In the lab, WS2 (single layer, P63/mmc) shows a hole mass of 0.39 m_e (monolayer, film, 300 K, parabolic fit of ARPES bands). PBE+D3(BJ) gives WS2 [P6_3/mmc] (+3.6% (0001) biaxial strain) a direction-averaged hole mass mh (harmonic mean) of 0.541 m_e, a ΔE vs. the undeformed cell of 39.23 meV per atom and a half-trace of the in-plane stress tensor (compression negative) of 9.576 GPa.
As measured, Cd (P63/mmc) has a band gap of 0 eV (a metal, no gap). PW91 predicts that face-centered cubic Cd has a theoretical VBM–CBM gap of 0.00 eV.
PBE predicts that Cd2MnZnSe4 [Cm] has an average volume per atom of 27.1 Å³ per atom.
PBEsol predicts that MgZn3O4 [P3m1] (-2.4% (0001) biaxial strain) has an electron effective mass m* of 0.20 m_e.
PBE gives TiTaSi2 [Pmm2] (remark: doubtful: it includes the strain energy of another functional's geometry) a formation energy from the elements of -0.39 eV/atom.
SevenNet-0 (machine-learned potential) gives WMo [Cmme] (+1.6% (001) biaxial strain, out-of-plane dimension fixed) a lowest optical phonon frequency at Γ (imaginary shown as negative) of 59.48 cm⁻¹.
PBEsol gives TaSi4C5 [R3m] a mean density of states in a window of roughly ±0.2 eV centred on EF of 0.274 states/eV per atom.
PBEsol+D3 gives SrMgSe2 [R-3m] (+1.5% (0001) biaxial strain, out-of-plane dimension fixed) a lowest optical phonon frequency at Γ (imaginary shown as negative) of 116.3 cm⁻¹.
PBEsol predicts that Fe2Pd [P-6m2] (remark: doubtful) has a net magnetization of 1.91 μ_B/atom.
HSEsol gives an atomically thin sheet of BiScSeTe2 (uniaxial Δa/a0 = +1.2%, with a the shortest lattice vector) an IP of 5.77 eV.
r2SCAN predicts that PdAuSn8 [C222] has an average volume per atom of 24.8 Å³ per atom.
As measured, unstrained Si3N4 (c (cubic), Fd-3m) has a band gap of 4.8 eV. HSE06@PBE gives beta-Si3N4 (under uniaxial strain of +3.6% in the [1-100] direction) a theoretical minimum direct energy gap of 5.918 eV.
vdW-DF-cx gives Co2NiAl [Fm-3m] (under 6 GPa) a theoretical VBM–CBM gap of 0.00 eV.
GLLB-SC gives CdZnTe2 [P3m1] an electron effective mass m* of 0.09 m_e.
PBEsol gives GaAl3P4 [Cm] a theoretical VBM–CBM gap of 1.46 eV.
In the lab, unstrained In2Ge2O7 (C2/m) shows a volume of 12.54 Å³/atom (diffraction). CHGNet 0.3.0 (machine-learned potential) predicts that pyrochlore In2Ge2O7 (+3.6% (001) biaxial strain) has an average volume per atom of 11.5 Å³ per atom.